CuNi$_{3}$ (I4/mmm, no. 139), +1.5% axial strain in the [110] direction
functional: DFT-PBE
magnetic moment: 0.39 μB/atom

VTiO$_{4}$ (I-4m2, no. 119), pressurized to 4 GPa
functional: DFT-PBE
magnetic moment: 0.17 μB/atom

Ag$_{2}$Co (Fm-3m, no. 225)
functional: DFT-PBEsol
magnetic moment: 0.60 μB/atom

Fe$_{2}$BiLaO$_{6}$ (R3, no. 146), -0.8% (0001) biaxial strain
functional: DFT-HSE06
magnetic moment: 1.00 μB/atom

cubic VSrO$_{3}$ (Pm-3m, no. 221), FM state
functional: LAK
remark: doubtful
magnetic moment: 0.20 μB/atom

AlFe$_{3}$Si (Pm-3m, no. 221)
functional: DFT-PBE
magnetic moment: 0.98 μB/atom

beta-MnO$_{2}$, -1.5% (001) biaxial strain
functional: DFT-PBEsol
magnetic moment: 0.00 μB/atom

MnBaSb$_{2}$ (I4/mmm, no. 139)
functional: DFT-HSE06
magnetic moment: 0.00 μB/atom

Ga$_{2}$CuO$_{4}$ (Fd-3m, no. 227), in the MnGa$_{2}$O$_{4}$ lattice
functional: DFT-PBE
magnetic moment: 0.00 μB/atom

FeSe (P6$_{3}$/mmc, no. 194), +0.75% axial strain in the [1-100] direction
functional: DFT-PBEsol
magnetic moment: 0.91 μB/atom

CoFe$_{5}$Mn$_{2}$B$_{4}$ (Pm, no. 6)
functional: DFT (LDA)
remark: doubtful
magnetic moment: 0.56 μB/atom

PdFe (C2/m)
functional: DFT-PBEsol
magnetic moment: 1.59 μB/atom
lab value: Fe0.5Pd0.5 (alloy, Fm-3m): saturation moment per atom = 1.604 μB